Calculated properties

formula	symmetry	system	expt.	method	remark	mean atomic volume [A^3/atom]
Y3TaO7	Cmcm	-	Y3TaO7 (C2221): volume 13.17 Å³/atom (diffraction)	r2SCAN	-	13
GaIn4As2Sb3	I-4m2	+2% uniaxial strain along [100]	-	PBEsol	-	31
CsRbAg2Br6	P4/mmm	ordered P4/mmm structure with 33% unlike-atom pairs	-	PET-OMat-S (machine-learned potential)	doubtful: the cells may differ in a second way, such as a distortion that only some of them made, so their differences needn't come from the stated change	33
HfZr3Ti3Tl	P3m1	-	-	r2SCAN	-	21
chalcopyrite cadmium germanium arsenide	-	at 1 gigapascals	-	LAK	-	26
Zr9Pd11	I4/m	at 4 gigapascals	-	SevenNet-0 (machine-learned potential)	-	18
CO2 (carbon dioxide)	Fm-3m	-	CO2 (Pa-3): volume 14.82 Å³/atom (150 K, diffraction)	r2SCAN+rVV10	-	7
Au2Sn3Pb	Pn-3m	-	-	LDA	-	25
Eu (europium)	P63/mmc	-	Eu (Im-3m): volume 47.13 Å³/atom (5 K, diffraction)	HSE12s	-	53
Rb2Na2AuBr2Cl	P2/m	-	-	LDA	-	31
trigonal selenium	P3221	-	volume 27.26 Å³/atom (diffraction)	PBEsol	-	24
Ti2TaAl	P4/mmm	-	-	rSCAN	-	17